Simulation summary

Compound & Space group & Case & Method & Remark & Result & lab value \\
\hline
PbSn4S5 & I4/mmm & -1% [110] uniaxial strain & DFT-PBEsol & - & volume 23.8 Å³ per atom & - \\
IrMn3N & Pm-3m & - & DFT-PBEsol & doubtful & volume 10.3 Å³ per atom & volume 11.98 Å³/atom (diffraction) \\
InAlSe2 & Cm & - & PBE+D3(BJ) & - & computed band gap 1.16 eV & - \\
InAlAsSb & R3m & lattice fixed to that of GaAlAsSb & DFT-PBEsol & doubtful & density of states within about 0.2 eV of the Fermi level 0.050 states/eV per atom & - \\
MgZnO2 & P3m1 & P3m1 order with 38% unlike pairs & DFT-PBEsol & - & density 4.259 g/cm³; mean distance to the nearest neighbour 1.973 Å; lattice constant a 3.265 Å; lattice constant c 20.55 Å & - \\
YScSi2O7 & C2 & biaxially strained by +0.5% in the (001) plane & DFT-PBE & - & longest distance from Sc to its first shell of neighbours 2.162 Å; strain normal to the (001) plane -0.518 % & - \\
IrCo2 & P3m1 & at 1.5 GPa & DFT-PBE & - & lattice constant a 2.639 Å; lattice constant c 12.26 Å; density 13.93 g/cm³; mean distance to the nearest neighbour 2.522 Å; shortest distance from Ir to its first shell of neighbours 2.583 Å; longest distance from Ir to its first shell of neighbours 2.639 Å & - \\
GaAlNP & P3m1 & biaxially strained by -0.8% in the (0001) plane & DFT (r2SCAN) & without LO-TO splitting & highest zone-center phonon 715 cm⁻¹ & - \\
Ta3NbN4 & P3m1 & - & DFT (r2SCAN) & - & density of states within about 0.2 eV of the Fermi level 0.193 states/eV per atom & - \\
Bi2TiAlO6 & P4/mmm & - & DFT (LDA) & - & density of states within about 0.2 eV of the Fermi level 0.330 states/eV per atom & - \\
Cu2CdSnS4 & P-3m1 & at 5 GPa & DFT (r2SCAN) & doubtful & density of states at the Fermi level 0.540 states/eV per atom & - \\
GeSiO4 & P321 & -2% biaxial strain in the (0001) plane & rigid-ion Morse (force field) & - & energy relative to the unstrained cell 5.913 meV/atom; mean in-plane stress, positive in tension -2.370 GPa & - \\
Sr2ZrSnO6 & P4/mbm & - & HSE03 & - & computed band gap 4.02 eV & - \\
Pd3AlPb2Br2 & Imm2 & - & optB88-vdW & - & volume 25.7 Å³ per atom & - \\
hcp Ag & - & - & DFT (r2SCAN) & - & density of states within about 0.2 eV of the Fermi level 0.277 states/eV per atom; mean Fermi velocity 13.74 10⁵ m/s & - \\
1T-PtSe2 & - & - & PBE+D3(BJ) & doubtful & mean Fermi velocity 4.732 10⁵ m/s & - \\
LaPt2Si & R-3m & +2% uniaxial strain along [11-20] & PET-MAD-S 1.6 (machine-learned potential) & - & volume 20.2 Å³ per atom & - \\
Ga5P2As3 & Imm2 & - & GFN1-xTB (tight binding) & - & volume 23.3 Å³ per atom & - \\
CsPbI3 & Pm-3m & at p = 2 GPa & PET-MAD-S 1.6+D3(BJ) (machine-learned potential) & - & shear modulus (Hill average) 9.60 GPa; Young's modulus (Hill average) 25.61 GPa; elastic constant C11 61.23 GPa; elastic constant C12 7.76 GPa; elastic constant C44 4.03 GPa; Poisson's ratio (Hill average) 0.333 & - \\
Cr2SbTe & P-6m2 & +2.4% biaxial strain in the (0001) plane & DFT (r2SCAN) & - & strain normal to the (0001) plane -1.892 % & - \\
Si5Ge4Sn & R3m & at p = 1 GPa & MACE-MPA-0 (machine-learned potential) & - & volume 22.6 Å³ per atom & - \\
ZrMo2O8 & C2/c & biaxially strained by +1.5% in the (010) plane & PET-OMat-S (machine-learned potential) & - & volume 13.7 Å³ per atom & unstrained ZrMo2O8 (C2/c): volume 13.00 Å³/atom (diffraction) \\
GaAlPSb & Pmm2 & - & DFT (LDA) & - & lowest optical phonon at the zone centre (negative if imaginary) 74.44 cm⁻¹ & - \\
Zn2SSe & P3m1 & +4.5% biaxial strain in the (0001) plane & DFT (LDA) & - & computed smallest direct gap 1.187 eV & - \\
epsilon-In2S3 & - & - & PET-OMAD-S (machine-learned potential) & - & volume 22.0 Å³ per atom & volume 21.83 Å³/atom (diffraction) \\
ZnCdFe4O8 & F-43m & - & MACE-MPA-0 (machine-learned potential) & not the ground state & longitudinal speed of sound in a polycrystal 6.715 km/s; transverse speed of sound in a polycrystal 3.431 km/s; elastic Debye temperature 501.5 K & - \\
klockmannite CuSe & P63/mmc & +1.5% biaxial strain in the (0001) plane, other dimensions held & DFT-PBEsol & - & computed band gap 0.00 eV & - \\
Hf2V & P-6m2 & - & DFT-PBEsol & - & formation energy 0.21 eV per atom & - \\
Hg2Zn2SeSTe2 & P3m1 & -3% [0001] uniaxial strain & Stillinger-Weber (force field) & - & energy relative to the unstrained cell 5.418 meV/atom; uniaxial stress, positive in tension -2.063 GPa & - \\
Hg & P6/mmm & - & DFT-PBE & - & density of states within about 0.2 eV of the Fermi level 0.146 states/eV per atom; mean Fermi velocity 9.336 10⁵ m/s & - \\
AuLiZn2 & Fm-3m & on the lattice of AuScZn2 & revTPSS & - & density of states within about 0.2 eV of the Fermi level 0.261 states/eV per atom; mean Fermi velocity 12.41 10⁵ m/s & - \\
FeSeO4 & Cmcm & - & DFT-PBEsol & not the ground state & lowest optical phonon at the zone centre (negative if imaginary) -40.73 cm⁻¹ & - \\